Calculated properties

formula & symmetry & case & functional & remark & result & lab value \\
\hline
B5NP4 & R3m & - & GFN1-xTB (tight binding) & without LO-TO splitting & maximum zone-center phonon frequency (no LO-TO splitting) 929 1/cm & - \\
kesterite SnZnCu2Se4 & I-4 & +0.75% (001) biaxial strain & PBEsol & - & unit cell dimension a 5.701 Å; c-axis lattice parameter 11.21 Å; crystallographic density D_x 5.717 g/cm3; mean NN distance 2.423 Å; shortest Se–X distance (X in the first shell) 2.388 Å; maximum first-shell Se–neighbour separation r_max 2.595 Å & unstrained SnZnCu2Se4 (tetragonal, I-4): a = 5.694 Å, density 5.68 g/cm³ \\
Ni2PdPtGe4 & Pm & - & MACE-MPA-0 (machine-learned potential) & - & minimum optical phonon frequency ω_min at the Γ point (imaginary modes negative) 77.53 1/cm & - \\
ordered Cd0.4Zn0.6Se0.2Te0.8 & Imm2 & in the Hg2Zn3SeTe4 lattice & LDA & - & mean NN distance 2.619 Å; Cd-site bond length averaged over the 4 nearest neighbours 2.728 Å & - \\
ScMgGe2 & Amm2 & +0.8% (001) biaxial strain & PET-OMAD-S (machine-learned potential) & - & mean atomic volume 19.0 Å3/atom & - \\
BiCo & P6_3/mmc & - & AM05 & - & theoretical bandgap energy 0.00 eV & BiCo (phase not stated): band gap 0 eV (a metal, no gap) \\
Zn2ScTe3F & P-6m2 & - & PBEsol & - & DOS near E_F (about ±0.2 eV) 0.150 states/eV per atom & - \\
berlinite-type GaPO4 & - & -2% (0001) biaxial strain & PBE & - & mean atomic volume 13.2 Å3/atom & unstrained GaPO4 (P3121): volume 12.74 Å³/atom (293 K, diffraction) \\
SbMoN & P4/nmm & - & PBE & - & ΔH_f 0.35 eV/atom & - \\
Na3Sb & Pmm2 & under 1 GPa pressure & r²SCAN & doubtful & DOS near E_F (about ±0.2 eV) 0.201 states/eV per atom; average band velocity magnitude at E_F 7.321 10⁵ m/s & - \\
ThCN & C2/m & -2% (100) biaxial strain & r²SCAN & - & strain energy 4.535 meV atom⁻¹; half-trace of the in-plane stress tensor (compression negative) -2.396 GPa & - \\
GeSi2 & Imma & under 3 GPa pressure & PBEsol & - & maximum first-shell Si–neighbour separation r_max 2.381 Å; change in cell volume -3.196 % & - \\